Nd2Hg7 (space group P-3m1) by r²SCAN => volume 24 Å³ per atom
Hf2CN (space group R-3m), interstitial hydrogen by r²SCAN => binding energy of one added H atom -1.59 eV, volume that one added H atom takes up 2.9 Å³, change of the cell's net moment with one H atom added 0.00 μB
(110)-oriented CsCl-type LaZn surface (space group Pm-3m) by r2SCAN+rVV10 => work function 3.0 eV
hollandite-type BaRu6O12 by r²SCAN => energy of formation -1.4 eV per atom
Bi3AsSe3 (space group P21/m) by the study of doping limits (r2SCAN+rVV10, against HSE06's band edges) => n-type doping limit below the conduction-band bottom -0.19 eV, p-type doping limit above the valence-band top 0.56 eV
Mn4Ta2O9 (space group P-3c1) by r2SCAN+U => density 6.84 g/cm³, energy above competing phases -15 meV/atom [experimental value: density 6.81 g/cm³ (hexagonal, Mn4Nb2O9 type, X-ray density)]
HfPtZn2 (space group Fm-3m) by r²SCAN => bulk modulus 167 GPa
ZnCN2 (space group I-42d) by r²SCAN => elongation of the equilibrium shape 2.35, flatness of the equilibrium shape 1, share of the equilibrium shape on its main form of face 74 %, mean surface energy of the equilibrium shape 0.54 J/m², formation energy of a 5 nm particle -0.083 eV per atom, sphericity of the equilibrium shape 0.80
(001)-oriented TbBi2O4Br surface (space group P4/mmm) by r2SCAN+rVV10 (remark: 4f levels left out) => semilocal electron affinity 5.28 eV, semilocal ionisation energy 6.99 eV
RbCuHfTe3 (space group Cmcm) by HSE06 => calculated least direct gap 0.32 eV
CuCd2GaSe4 (space group I-42m) by r2SCAN+rVV10 => density 5.64 g/cm³, energy above competing phases 21 meV/atom, cohesive energy 3.19 eV/atom
HoCrO3 (space group Pnma) by r2SCAN+rVV10, without spin-orbit coupling, averaged at 300 K, over all directions => mean hole mass 4.51 mₑ
Zn3BeTe4 (space group P-43m) by r²SCAN => energy of formation -0.5 eV per atom
Pb7SiO16 (space group Immm) by r²SCAN => net moment 0.0 μB per atom
CoNbO4 (space group C2/m) by r²SCAN => volume 12 Å³ per atom [experimental value: volume 11.76 Å³/atom (diffraction)]
(011)-oriented Ta6Mo5Ni surface (space group Immm), non-spin-polarized by r²SCAN => surface energy 3.1 J/m²
(010)-oriented Na3Sr2SbO6 surface (space group Fddd) by r²SCAN => surface energy 0.7 J/m²
YTe2 (space group C2/m) by HSE06 => calculated band gap 1.5 eV
Ba16Mn7VO32 (space group C2/m) by r2SCAN+U => net moment 0.0 μB per atom
Ta2AlC MAX phase by RPBE => adsorption energy of H by RPBE -1.07 eV, adsorption energy of N by RPBE -2.18 eV, adsorption energy of H less that of N by RPBE 1.118 eV
NaB3 (space group P4/mbm) by HSE06 => calculated band gap 1.6 eV
Nb4CrSi3 (space group I4/mcm) by r²SCAN => largest atomic moment 2.49 μB, magnetisation 0.00 T, size of the spin polarisation at Fermi level 0.00 %, lead of parallel spins over the best other order -288 meV per magnetic atom
Ca4Ti4O11 (space group P1), (1-10) surface by r²SCAN => surface energy 1.2 J/m²
(132)-oriented ThFe2SiC surface (space group Cmcm) by r2SCAN+rVV10 => work function 3.5 eV
SrGa2As2 (space group P2/m) by r²SCAN => electronic permittivity by r2SCAN 11.51
Mg2HgS3 (space group Fdd2) by r²SCAN => energy of formation -1.2 eV per atom
Ni2MnGa (space group I4/mmm) by r²SCAN => energy of formation -0.4 eV per atom [experimental value: Ni2MnGa (Fm-3m): formation enthalpy -119 kJ/mol, or -0.309 eV per atom (give or take 0.04, by high-temperature direct reaction calorimetry)]
CaV3O6 (space group P21/c) by r2SCAN+U => energy of formation -2.7 eV per atom
Mg2CdTe3 (space group Cc) by HSE06 => calculated band gap 2.6 eV
NiCuAl (space group Cmcm) by r²SCAN => root-mean-square Fermi velocity 7.85 10⁵ m/s, plasma frequency along a 7.19 eV, plasma frequency along b 4.97 eV, plasma frequency along c 5.74 eV
Gd2TiO5 (space group Pnma) by r2SCAN+U => energy of a vacancy of O in a face 5.91 eV
PbLa2Te4 (space group I-42d) by G0W0 from r2SCAN (with r2SCAN's spin-orbit coupling added) => calculated least direct gap by G0W0 with spin-orbit coupling 1.42 eV, calculated excess of the least direct gap over the band gap by G0W0 with spin-orbit coupling 0.00 eV